Calculated properties

r²SCAN predicts that GeAs(001) surface [C2/c] has an ionization energy of 5.3 eV.
r²SCAN predicts that the (20-1) surface of Li4Ca3Ge2N6 [C2/m] has an ionization energy of 3.6 eV.
r2SCAN+U+rVV10 predicts that the (100) surface of LiCuO2 [C2/m] has an ionization energy of 6.5 eV.
r²SCAN predicts that FeTaO4(11-1) surface [P2/c] has an ionization energy of 7.0 eV.
r2SCAN+rVV10 predicts that Be3ZnPo4(11-20) surface [P3m1] has an ionization energy of 5.0 eV.
r2SCAN+rVV10 predicts that GeNb2Te4(001) surface [P2_1/c] has an ionization energy of 4.6 eV.
r2SCAN+rVV10 gives the (0001) surface of SnGe3(SeO3)8 [R-3] an ionization energy of 8.5 eV.
r²SCAN gives Sr2NiO4(111) surface [Pbam] (spin-paired calculation) an ionization energy of 3.1 eV.
r2SCAN+rVV10 predicts that SiCl2(001) surface [Pnma] has an ionization energy of 6.2 eV.
r²SCAN gives phenacite-type Zn2GeO4(21-31) surface an ionization energy of 6.8 eV.
r2SCAN+rVV10 gives ZnTiN2(010) surface [Cc] an ionization energy of 4.5 eV.
r2SCAN+rVV10 predicts that BiAsS3(010) surface [P2_1/c] has an ionization energy of 5.7 eV.
r²SCAN gives La3InO6(112) surface [P2_1/c] an ionization energy of 5.5 eV.
r²SCAN gives Mg2NiW2TeO12(010) surface [P2/c] an ionization energy of 6.6 eV.
r2SCAN+rVV10 gives RbRhS2(10-14) surface [R-3m] an ionization energy of 3.7 eV.
r²SCAN gives Ag2MoO4(001) surface [Fddd] an ionization energy of 6.1 eV.
r2SCAN+rVV10 gives Na4HgTe2(101) surface [P4/mmm] an ionization energy of 3.8 eV.
r²SCAN gives wurtzite-derived Zn2SbN3(100) surface an ionization energy of 5.8 eV.
r²SCAN gives the (100) surface of stishovite (SiO2) [P42/mnm] an ionization energy of 8.9 eV. In experiments on SiO2 (amorphous), the ionisation energy is 9.4 eV.
r²SCAN predicts that the (101) surface of Tl2SiO5 [Pnnm] has an ionization energy of 7.2 eV.
r2SCAN+U+rVV10 predicts that CuZrTiO5(103) surface [P2_12_12_1] has an ionization energy of 6.4 eV.
r²SCAN gives ScSnSbO6(110) surface [P4_2nm] an ionization energy of 7.6 eV.
r2SCAN+U predicts that the (110) surface of NiTa2O6 [P42/mnm] has an ionization energy of 7.4 eV.
r²SCAN gives YMg3N3(10-10) surface [P6_3/mmc] an ionization energy of 3.4 eV.
r²SCAN gives ordered CdTe0.75Se0.25(110) surface [Pmn2_1] an ionization energy of 5.7 eV.
r²SCAN gives Sr3Ge2O7(001) surface [I4/mmm] an ionization energy of 3.8 eV.
r²SCAN gives the (0001) surface of Na3BO3 [P63/m] an ionization energy of 4.8 eV.
r2SCAN+rVV10 predicts that Hf2ZrO5S(100) surface [P2_1/c] has an ionization energy of 7.3 eV.
r2SCAN+D4 predicts that the (0001) face of molybdenite (MoS2) [P6_3/mmc] has an ionization energy of 5.7 eV. In experiments on MoS2 (2H monolayer, P63/mmc), the ionisation energy is 6.02 eV (monolayer, UPS).
r2SCAN+rVV10 predicts that the (10-11) surface of PbTi2O6 [P-31m] has an ionization energy of 7.7 eV.
r2SCAN+rVV10 predicts that Zn3Se2S(010) surface [Imm2] has an ionization energy of 6.0 eV.
r²SCAN gives the (131) surface of ZnTa2O6 [Pbcn] an ionization energy of 7.3 eV.